AgSbS16F6 (C2/c): calculated and measured properties

Volume: calculated: r2SCAN+rVV10 21.18 Å³/atom; r2SCAN+D3(BJ) 21.4 Å³/atom; r2SCAN+D3(BJ)-ATM 21.62 Å³/atom; DFT (LDA) 19.44 Å³/atom; rVV10 21.57 Å³/atom; HSE06+D3(BJ) 21.19 Å³/atom; PET-OMAD-S+D3(BJ) (machine-learned potential) 19.79 Å³/atom | measured: 21.92 Å³/atom (diffraction)